Sn2CdCaO6 (Imm2, #44)
functional: r2SCAN+D3(BJ)
theoretical band gap: 2.30 eV

InLiS2 (R-3m, #166)
functional: PBEsol0
theoretical band gap: 3.28 eV
measured: InLiS2 (orthorhombic wurtzite-type (beta-NaFeO2 type), Pna21): band gap = 3.72 eV (single crystal, 80 K, optical absorption edge)

CdAgNaGeSe4 (I-4, #82), under uniaxial strain of -0.5% in the [100] direction
functional: DD-RSH-CAM
theoretical band gap: 2.34 eV

Rh5Ti (Cmmm, #65), under uniaxial strain of -2% in the [001] direction
functional: HISS
theoretical band gap: 0.00 eV